PbSnO2 in P4mm was studied in r²SCAN+rVV10, where its heat of formation equals -1.37 eV atom⁻¹.
Within PBE, a Σ5(310) Al bicrystal with B at the boundary is found to have a boundary energy σ_GB of 0.051 J/m^2, a work of separation W_sep of 1.75 J/m^2, a ΔE_seg of the most weakly bound solute of -0.658 eV and a GB expansion δz of 0.718 Å.
Within VASP (mBJ), 10 µm of 2H-SiC, doped to 1e16 cm⁻³ (remark: an upper limit) is found to have a decimal logarithm of the current density due to tunnelling at breakdown of -20 A/cm².
Hf1 Ni2 P2 Ti1 in Pmn2₁ was studied in r2SCAN, where its calculated band gap equals 0.00 eV.
Within r2SCAN, Ac2 Li1 Rh3 (101̄1) in R3̄m is found to have an E_vac − E_F of 2.72 eV.
Within r2SCAN, Mg2 Ni2 Ti1 in P4/mmm is found to have a maximum atomic magnetic moment μ_max of 0.67 μB, a magnetic polarization J of 0.00 T, an absolute DOS spin polarization at E_F of 0.0 % and an energy of the lowest non-ferromagnetic order relative to the ferromagnetic state of -36.5 meV per magnetic atom.
Within r²SCAN+rVV10, Br1 La5 Sb3 in P6₃/mcm is found to have a cell volume per atom of 30.2 Å³ per atom.
Within r2SCAN, Cl2 F2 K1 Sc1 in P4/mmm is found to have a heat of formation of -3.21 eV atom⁻¹.
Within our DFT code (LDA), a dilute solid solution of thallium in copper held at 400 °C and −0.5 GPa (remark: positive pressure is hydrostatic tension) is found to have a lattice relaxation volume of the solute of 11.8 Å^3, an attempt frequency of 2.20 THz, a diffusion activation energy Q_solute of 1.76 eV and a log₁₀ solute diffusivity (cm²/s) of -15.20.
Cu1 Eu1 S3 Tm1 in Cmcm was studied in r2SCAN (remark: 4f levels left out), where its calculated smallest direct band-gap energy E_g,dir equals 0.21 eV.
Within r2SCAN, As1 O5 V1 in P4/n is found to have a cell volume per atom of 11.9 Å³ per atom. Experiment gives As1 O5 V1 (P21/c) a volume of 11.92 Å³/atom (298 K, diffraction).
Al1 La1 Ni1 in P6̄2m was studied in r2SCAN, where its ρ equals 6.20 g/cm3, its energy relative to the most stable decomposition products equals 39 meV per atom, its cohesive energy (E_coh) equals 4.55 eV atom⁻¹ and its D(E_F) equals 0.78 per eV per atom.
Within r²SCAN+rVV10, As2 La3 Sb1 in P4/nmm is found to have a heat of formation of -1.70 eV atom⁻¹.
Within r2SCAN, B2 LuIr in Pm3̄m is found to have a cell volume per atom of 18.6 Å³ per atom. Experimentally, it has a volume of 18.46 Å³/atom (diffraction).
Within learned potential, on a structure that it relaxed and DFT didn't, P1 Pd5 Sn1 (112) in P4/mmm is found to have a C adsorption energy from a machine-learned potential (structure relaxed with the same potential) of 3.41 eV, a ΔE_ads of CH₃ (ML potential for both geometry optimisation and energy) of 0.67 eV and a carbon adsorption energy minus CH₃ adsorption energy, relaxed and evaluated with a machine-learning interatomic potential of 2.74 eV.
F6 K1 Li1 Si1 in F4̄3m was studied in r²SCAN+U ΔSCF, scaled to measurement, where its position of the lowest-energy 4f-5d absorption band of Eu(II) equals 4.03 eV and its E_em(Eu²⁺, 5d→4f) equals 3.59 eV.
Bi1 Pd2 Y1 in Fm3̄m was studied in r²SCAN+rVV10, where its ρ equals 10.52 g/cm3, its energy relative to the most stable decomposition products equals 95 meV per atom, its cohesive energy (E_coh) equals 4.72 eV atom⁻¹ and its D(E_F) equals 0.27 per eV per atom.
Al2 Ba3 H4 Si2 in R3̄m was studied in r²SCAN+rVV10, where its ρ equals 3.83 g/cm3 and its cohesive energy (E_coh) equals 3.55 eV atom⁻¹.
Cu2 I4 Zn1 in I4̄ was studied in r2SCAN, where its ρ equals 5.32 g/cm3, its energy relative to the most stable decomposition products equals 14 meV per atom and its cohesive energy (E_coh) equals 2.45 eV atom⁻¹.
Within HSE06, Co1 Ir1 Na2 S4 in R3̄m is found to have a calculated band gap of 1.59 eV.
Within r2SCAN, In1 Li1 O3 Zn1 in Imm2 is found to have a ρ of 6.28 g/cm3, an energy relative to the most stable decomposition products of 42 meV per atom and a cohesive energy (E_coh) of 4.13 eV atom⁻¹.
Pb1 Rh1 Tb1 (112̄1) in P6̄2m was studied in RPBE, where its RPBE energy of CH₄ fragments coadsorbed on neighboring sites equals 0.37 eV.
3-fold coordinated vacancy in 5-nm-thick HfO₂ on 3-nm-thick SiO₂ was studied in HSE06 defect levels and relaxation energies in a Poisson and trap-rate device model, where its MW equals 4.93 V, its common logarithm of the retention lifetime in seconds equals 5.73 and its log₁₀ of the erasing time in s equals -0.391.
The (131) surface of KCaI3 in Cmcm was studied in r²SCAN+rVV10, where its surface energy γ equals 0.29 J/m^2.